First-principles data

| Formula | Symmetry | Case | Method | Result | measured |
|---|---|---|---|---|---|
| SrFCl | #129 | - | DFT-LDA | cell parameter a 4.027 Å; c 6.807 Å; density 4.275 g cm⁻³; mean distance to the closest neighbouring atom 2.628 Å | a = 4.11 Å (E0_1 type) |
| In2Ga3P5 | #160 | -2.25% (0001) biaxial strain | DFT (PBEsol) | cell parameter a 3.879 Å; c 49.42 Å; density 4.592 g cm⁻³; mean distance to the closest neighbouring atom 2.374 Å; min. In–1NN distance 2.464 Å; longest In–X distance (X = first-shell neighbor) 2.534 Å | - |
| LiCu2CrO3 | P42/mnm | - | PBE+U | cell parameter a 9.237 Å; c 3.719 Å | - |
| CoVBiO6 | #102 | - | PBE+U | cell parameter a 4.682 Å; c 9.523 Å | - |
| RuCo2PdSi8 | #47 | - | DFT (PBEsol) | cell parameter a 3.769 Å; lattice constant b 5.831 Å; c 7.522 Å; density 5.525 g cm⁻³; mean distance to the closest neighbouring atom 2.322 Å; min. Si–1NN distance 2.278 Å | - |
| Al2B2N3As | Pmm2 | - | rVV10 | cell parameter a 3.038 Å; lattice constant b 7.084 Å; c 5.334 Å; density 2.785 g cm⁻³; mean distance to the closest neighbouring atom 1.698 Å | - |
| TlBiS2 | #166 | under an applied pressure of 1 GPa | DFT (r2SCAN) | cell parameter a 4.096 Å; c 22.08 Å; density 7.414 g cm⁻³; mean distance to the closest neighbouring atom 2.920 Å; min. Tl–1NN distance 3.172 Å; longest Tl–X distance (X = first-shell neighbor) 3.172 Å | TlBiS2 (rhombohedral, R-3m) at ambient pressure: a = 4.15 Å |
| HfTi7Si8 | #6 | uniaxial [010] strain of +0.5% | DFT (r2SCAN) | cell parameter a 8.227 Å; lattice constant b 3.670 Å; c 8.266 Å; density 5.085 g cm⁻³; mean distance to the closest neighbouring atom 2.490 Å; min. Hf–1NN distance 2.626 Å | - |
| CsPbBr2Cl | #123 | +2% (110) biaxial strain | DFT-LDA | cell parameter a 5.792 Å; c 5.621 Å; density 4.719 g cm⁻³; mean distance to the closest neighbouring atom 3.085 Å; min. Cs–1NN distance 4.011 Å; longest Cs–X distance (X = first-shell neighbor) 4.178 Å | - |
| HfTiC2 | #123 | - | DFT (PBE) | cell parameter a 3.199 Å; c 4.507 Å; density 9.014 g cm⁻³; mean distance to the closest neighbouring atom 2.254 Å | - |
| CdSn3O4 | Pmm2 | at 3 GPa | r2SCAN+D3(BJ) | cell parameter a 3.701 Å; lattice constant b 7.636 Å; c 4.478 Å; density 6.986 g cm⁻³; mean distance to the closest neighbouring atom 2.157 Å; min. Cd–1NN distance 2.221 Å | - |
| Cd2AlNbS6 | #146 | - | DFT (PBE) | cell parameter a 6.393 Å; c 18.42 Å; density 4.103 g cm⁻³; mean distance to the closest neighbouring atom 2.414 Å | - |
| FeB | #62 | FM | DFT (PBEsol) | cell parameter a 5.315 Å; lattice constant b 2.941 Å; c 3.958 Å; density 7.157 g cm⁻³; mean distance to the closest neighbouring atom 1.955 Å | FeB (Pnma): a = 5.501, b = 2.948, c = 4.06 Å (powder X-ray diffraction, on the paper's own axes), density = 6.75 g/cm³ |
| WMoO6 | #99 | -1% (001) biaxial strain | DFT (PBEsol) | cell parameter a 5.251 Å; c 4.004 Å; density 5.652 g cm⁻³; mean distance to the closest neighbouring atom 1.807 Å; min. O–1NN distance 1.713 Å; longest O–X distance (X = first-shell neighbor) 1.888 Å | - |
| PbTiO3 | #99 | - | DFT (PBEsol) | cell parameter a 3.872 Å; c 4.176 Å; density 8.037 g cm⁻³; mean distance to the closest neighbouring atom 1.998 Å | a = 3.904, c = 4.152 Å (tetragonal perovskite, 300 K), density = 7.82 g/cm³ (macedonite, tetragonal perovskite) |
| InAuO | #67 | -2.25% (001) biaxial strain | DFT (PBE) | cell parameter a 6.259 Å; lattice constant b 8.280 Å; c 4.963 Å; density 8.465 g cm⁻³; mean distance to the closest neighbouring atom 2.150 Å; out-of-plane strain ε⊥ for the (001) orientation 3.960 % | - |
| La2VMoN4 | P-6m2 | +2% biaxial strain in the (0001) plane | DFT (PBEsol) | cell parameter a 3.127 Å; c 11.69 Å; density 8.061 g cm⁻³; mean distance to the closest neighbouring atom 2.229 Å; min. N–1NN distance 2.132 Å; longest N–X distance (X = first-shell neighbor) 2.571 Å | - |
| TaNbO5 | #26 | - | DFT (r2SCAN) | cell parameter a 3.557 Å; lattice constant b 5.584 Å; c 12.16 Å; density 4.867 g cm⁻³; mean distance to the closest neighbouring atom 1.855 Å | - |
| InGa2N3 | #8 | +2% (100) biaxial strain | DFT (PBE) | cell parameter a 5.740 Å; lattice constant b 10.22 Å; c 5.898 Å; density 6.053 g cm⁻³; mean distance to the closest neighbouring atom 2.011 Å; min. Ga–1NN distance 1.957 Å | - |
| Hf2ZrCN2 | I4/mmm | - | DFT (PBEsol) | cell parameter a 3.212 Å; c 13.72 Å; density 11.46 g cm⁻³; mean distance to the closest neighbouring atom 2.260 Å | - |
| rock-salt CaS | #225 | under an applied pressure of 2 GPa | DFT (r2SCAN) | cell parameter a 5.646 Å; density 2.662 g cm⁻³; mean distance to the closest neighbouring atom 2.823 Å; min. S–1NN distance 2.823 Å; longest S–X distance (X = first-shell neighbor) 2.823 Å; relative volume change -3.007 % | CaS (Fm-3m) at ambient pressure: a = 5.69 Å (powder, X-ray diffraction); CaS (oldhamite, Fm-3m) at ambient pressure: density = 2.58 g/cm³ (specific gravity) |
| NaBaFeF6 | #163 | - | PBE+U | cell parameter a 5.698 Å; c 10.83 Å | - |
| Zr2Ni8AgGa | #160 | -1% (0001) biaxial strain | DFT (PBE) | cell parameter a 4.781 Å; c 23.78 Å; density 8.779 g cm⁻³; mean distance to the closest neighbouring atom 2.521 Å; min. Zr–1NN distance 2.790 Å; longest Zr–X distance (X = first-shell neighbor) 2.963 Å | - |
| Cs2LaYZn2Te6 | #12 | uniaxial [001] strain of -1% | DFT (PBE) | cell parameter a 17.34 Å; lattice constant b 4.522 Å; c 11.87 Å; density 4.958 g cm⁻³; mean distance to the closest neighbouring atom 2.973 Å; min. Zn–1NN distance 2.655 Å | - |
| Bi3AlO6 | R3 | +1.5% biaxial strain in the (0001) plane | DFT (PBE) | cell parameter a 5.913 Å; c 14.68 Å; density 8.405 g cm⁻³; mean distance to the closest neighbouring atom 2.084 Å; min. O–1NN distance 1.952 Å; longest O–X distance (X = first-shell neighbor) 2.028 Å | - |
| CuAu-ordered InGaSb2 | #115 | -1% (001) biaxial strain | DFT-LDA | cell parameter a 4.367 Å; c 6.302 Å; density 5.915 g cm⁻³; mean distance to the closest neighbouring atom 2.663 Å; min. Ga–1NN distance 2.633 Å; longest Ga–X distance (X = first-shell neighbor) 2.633 Å | - |
| Cd3Mn2O7 | #139 | - | PBE+U | cell parameter a 3.765 Å; c 19.40 Å | - |
| Sr2HfTiO6 | #38 | -1% (001) biaxial strain | DFT (PBEsol) | cell parameter a 7.841 Å; lattice constant b 5.638 Å; c 5.784 Å; density 6.462 g cm⁻³; mean distance to the closest neighbouring atom 2.064 Å; min. Ti–1NN distance 1.855 Å | - |
| Ba2NF | #164 | - | DFT (PBE) | cell parameter a 3.917 Å; c 6.953 Å; density 5.531 g cm⁻³; mean distance to the closest neighbouring atom 2.798 Å; min. F–1NN distance 2.972 Å; longest F–X distance (X = first-shell neighbor) 2.972 Å | - |
| HfTa2Nb2N5 | #107 | +1.6% (001) biaxial strain | DFT (PBEsol) | cell parameter a 3.146 Å; c 22.14 Å; density 12.06 g cm⁻³; mean distance to the closest neighbouring atom 2.185 Å; min. Nb–1NN distance 2.190 Å; longest Nb–X distance (X = first-shell neighbor) 2.338 Å | - |
| MgSc2C2 | P-6m2 | +0.5% biaxial strain in the (0001) plane | DFT (PBE) | cell parameter a 3.664 Å; c 6.829 Å; density 2.891 g cm⁻³; mean distance to the closest neighbouring atom 2.204 Å; min. Sc–1NN distance 2.167 Å; longest Sc–X distance (X = first-shell neighbor) 2.496 Å | - |
| LiAlS2 | #156 | -1.5% (0001) biaxial strain | DFT (PBEsol) | cell parameter a 3.697 Å; c 6.463 Å; density 2.128 g cm⁻³; mean distance to the closest neighbouring atom 2.219 Å; min. S–1NN distance 2.124 Å; longest S–X distance (X = first-shell neighbor) 2.567 Å | - |